First-principles data

SnSi2O6 (C222) (+2% uniaxial strain along [010]) was studied in rigid-ion Morse (force field), where its average volume per atom equals 16.9 A^3/atom.

monoclinic TaNb$_2$V$_3$N$_6$ (#6) (-3% uniaxial strain parallel to [010]) was studied in PBEsol, where its average volume per atom equals 9.4 A^3/atom.

Within MEAM (force field), tetragonal Co$_2$Cu (#140) (P = 6 GPa) is found to have an average volume per atom of 12.1 A^3/atom.

Within SevenNet-0+D3(BJ) (machine-learned potential), 6H-SiC (P63mc) (started as P63mc) is found to have an average volume per atom of 10.3 A^3/atom. Experimentally, it has a volume of 10.36 Å³/atom (6-layer polytype, diffraction).

cubic CaMoO$_3$ (P = 3 GPa) was studied in PET-OMAD-S (machine-learned potential), where its average volume per atom equals 11.8 A^3/atom. In experiments on CaMoO3 (Pnma) at ambient pressure, the volume is 11.84 Å³/atom (diffraction).

Within GFN1-xTB (tight binding), trigonal Nb$_3$MoS$_7$Se (#156) (+1% biaxial strain parallel to (0001)) is found to have an average volume per atom of 17.0 A^3/atom.

Within PBE, monoclinic IrCoNi$_2$Si$_4$ (#6) is found to have an average volume per atom of 12.7 A^3/atom.

monoclinic Ta$_3$NbC$_4$ (#13) was studied in SevenNet-l3i5 (machine-learned potential), where its average volume per atom equals 11.3 A^3/atom.

NiAs-type MnSb (magnetic ordering: ferromagnetic) was studied in RPBE, where its average volume per atom equals 21.3 A^3/atom. In experiments on MnSb (P63/mmc), the volume is 21.57 Å³/atom (diffraction).

hexagonal BaCl$_2$ (#189) (-0.5% uniaxial strain parallel to [11-20]) was studied in PBEsol, where its average volume per atom equals 28.0 A^3/atom. In the lab, unstrained BaCl2 (Fm-3m) shows a volume of 32.95 Å³/atom (diffraction).

tetragonal SrPbTi$_2$O$_6$ (#121) (+1% biaxial strain parallel to (001)) was studied in PBEsol, where its average volume per atom equals 12.1 A^3/atom.

Within PET-MAD-S 1.6 (machine-learned potential), tetragonal HfSn$_3$O$_8$ (#121) is found to have an average volume per atom of 11.4 A^3/atom.

Within PBE, β-HGaO$_2$ is found to have an average volume per atom of 8.2 A^3/atom. As measured, HGaO2 (Pnma) has a volume of 8.19 Å³/atom (diffraction).

hexagonal TaReS$_2$Te$_2$ (#187) was studied in PBE+D3(BJ), where its average volume per atom equals 20.0 A^3/atom.

Within GFN1-xTB (tight binding), orthorhombic TiO$_2$ (#62) (remark: doubtful: it relaxed to a cell whose proportions differ from the given one's by over 8%) is found to have an average volume per atom of 14.8 A^3/atom. Measurements on TiO2 (P42/mnm) find a volume of 10.40 Å³/atom (diffraction).

rhombohedral SnSi$_4$ (#166) was studied in PET-OMAD-S (machine-learned potential), where its average volume per atom equals 22.6 A^3/atom.

Within CHGNet 0.3.0 (machine-learned potential), tetragonal CdZnO$_2$ (#115) (-0.75% uniaxial strain parallel to [100]) is found to have an average volume per atom of 14.6 A^3/atom.

Within PET-OMat-S+D3(BJ) (machine-learned potential), trigonal SnPt$_2$S$_6$ (#164) (+2% biaxial strain parallel to (0001)) is found to have an average volume per atom of 19.2 A^3/atom.

MgGeN2 (R-3m) was studied in revTPSS, where its average volume per atom equals 13.7 A^3/atom.

tetragonal perovskite SrHfO$_3$ was studied in LDA, where its average volume per atom equals 13.2 A^3/atom.

ilmenite-type MnNiO$_3$ (-0.8% biaxial strain parallel to (0001)) was studied in PET-OMat-S (machine-learned potential), where its average volume per atom equals 9.8 A^3/atom.

triclinic Si$_6$Ge$_3$CSn$_2$ (#1) (+2% biaxial strain parallel to (010)) was studied in PET-MAD-S 1.6 (machine-learned potential), where its average volume per atom equals 21.3 A^3/atom.

BiSbSeTe2 (R3m) (at 6 GPa) was studied in PET-MAD-S 1.6+D3(BJ) (machine-learned potential), where its average volume per atom equals 28.0 A^3/atom.

hcp Y (P63/mmc) (at 2 GPa) was studied in MEAM (force field), where its average volume per atom equals 31.8 A^3/atom. In the lab, Y (P63/mmc) at ambient pressure shows a volume of 33.79 Å³/atom (diffraction).

Within PBEsol, monoclinic WNb$_2$VO$_8$ (#6) is found to have an average volume per atom of 11.0 A^3/atom.

Al3Ti2N3O4 (I-4m2) was studied in LDA, where its average volume per atom equals 10.4 A^3/atom.

Within PET-MAD-S 1.6 (machine-learned potential), rhombohedral CdZnS$_2$ (#160) is found to have an average volume per atom of 22.4 A^3/atom.

monoclinic NbSbO$_5$ (#9) (-0.8% biaxial strain parallel to (001)) was studied in MACE-MPA-0 (machine-learned potential), where its average volume per atom equals 12.3 A^3/atom.

trigonal Ga$_2$NP (#156) was studied in r²SCAN+D3(BJ)-ATM, where its average volume per atom equals 14.7 A^3/atom.

trigonal HfWZrC$_3$ (#164) (P = 15 GPa) was studied in PET-MAD-S 1.6 (machine-learned potential), where its average volume per atom equals 11.3 A^3/atom.

Within PET-OMat-S (machine-learned potential), tetragonal TlGaBi$_2$ (#123) (+0.8% uniaxial strain parallel to [100]) is found to have an average volume per atom of 29.6 A^3/atom.

Within PBE, orthorhombic PbGeH$_8$ (#38) (remark: doubtful: it relaxed to a cell whose proportions differ from the given one's by over 8%) is found to have an average volume per atom of 11.2 A^3/atom.